Calculated properties

formula, space group, case, functional, remark, average volume per atom [Å³ per atom], experiment
AlBP2, "P-4m2, tetragonal", -, PBE, -, 16.0, -
BiCaMg2P, "P3m1, trigonal", -, MACE-MPA-0+D3(BJ) (machine-learned potential), -, 24.6, -
AuAg2Cu3 intermetallic, "Fmm2, orthorhombic", -, MACE-MPA-0 (machine-learned potential), -, 16.4, -
EuCoAl intermetallic, "Pnma, orthorhombic", -, PBE+U, -, 19.7, -
anti-CdI2-type CW2, -, under biaxial strain of -0.8% in the (0001) plane, MACE-MPA-0 (machine-learned potential), -, 12.5, -
La4N2O3, "P-6m2, hexagonal", -, SevenNet-0 (machine-learned potential), -, 18.4, -
MgZnGaAl3O8, R3m, -, MACE-MPA-0 (machine-learned potential), -, 10.0, -
WMo3N2 (tungsten molybdenum nitride), "Imm2, orthorhombic", -, r2SCAN, -, 12.1, -
O9TeW2, "Cmmm, orthorhombic", -, PBE, -, 15.1, -
YAuO2 (yttrium gold oxide), "P63/mmc, hexagonal", under biaxial strain of +3% in the (0001) plane, PBE, -, 17.5, -
tausonite (O3SrTi), -, under biaxial strain of -1.5% in the (001) plane, rigid-ion Morse (force field), -, 11.9, unstrained O3SrTi (Pm-3m): volume = 11.91 Å³/atom (diffraction)
SrRuO3 (strontium ruthenium oxide), "Pm-3m, cubic", at a pressure of 10 GPa, PET-OMat-S (machine-learned potential), -, 11.8, SrRuO3 (Pnma) at ambient pressure: volume = 12.08 Å³/atom (diffraction)
LaPt intermetallic, "Cmcm, orthorhombic", -, PBEsol, -, 24.3, -
CsCl-type RuSc, -, -, LDA, -, 15.5, volume = 16.43 Å³/atom (diffraction)
A15 GeTa3, -, -, r2SCAN, -, 17.1, -
ZrHfCu2 intermetallic, "Pmma, orthorhombic", at a pressure of 8 GPa, MACE-MPA-0 (machine-learned potential), -, 16.4, -
MgZn5Te6, R3, -, MACE-MPA-0 (machine-learned potential), -, 30.7, -
ZnSiO3, R32, -, rigid-ion Morse (force field), -, 9.0, ZnSiO3 (C2/c): volume = 11.05 Å³/atom (diffraction)
cubic CsF3Pb, -, -, LDA, -, 21.0, volume = 21.77 Å³/atom (diffraction)
HfS2, P63mc, -, PBE+D3(BJ), -, 21.8, -
cubic RbGeBr3, Pm-3m, -, LDA, -, 31.0, RbGeBr3 (Pna21): volume = 34.80 Å³/atom (diffraction)
W2CrAlN2 (tungsten chromium aluminum nitride), "P4mm, tetragonal", -, SevenNet-0 (machine-learned potential), doubtful: it relaxed to a cell whose proportions differ from the given one's by over 8%, 10.7, -
4H-Se2Sn, -, under biaxial strain of -4.5% in the (0001) plane, MACE-MPA-0+D3(BJ) (machine-learned potential), -, 24.1, unstrained Se2Sn (P-3m1): volume = 25.74 Å³/atom (diffraction)
CuMnTe2, R-3m, -, PBE, -, 22.2, -
Ni13Ga8Ge, C2/m, -, PBE, -, 12.3, -
BiO4Sb, "Cmmm, orthorhombic", at a pressure of 8 GPa, PBEsol, -, 13.6, "BiO4Sb (C2/c) at ambient pressure: volume = 12.86 Å³/atom (293 K, diffraction)"
K2CrO4 (potassium chromium oxide), "Cmcm, orthorhombic", -, MACE-MPA-0 (machine-learned potential), -, 19.0, K2CrO4 (Pnma): volume = 16.84 Å³/atom (diffraction)
Sc4InAl2N7, R3m, -, PET-OMat-S (machine-learned potential), -, 10.9, -
stishovite (O2Si), -, +1.2% uniaxial strain parallel to [110], r2SCAN, -, 7.9, unstrained O2Si (P42/mnm): volume = 7.77 Å³/atom (diffraction)
zinc-blende AlP, F-43m, -1% biaxial strain in the (001) plane, r2SCAN, -, 20.3, -
O5Se2Ti2Y2, "I4/mmm, tetragonal", at a pressure of 4 GPa, r2SCAN, -, 15.2, -
Hg2AuBi intermetallic, "F-43m, cubic", at a pressure of 3 GPa, PET-OMat-S (machine-learned potential), -, 23.4, -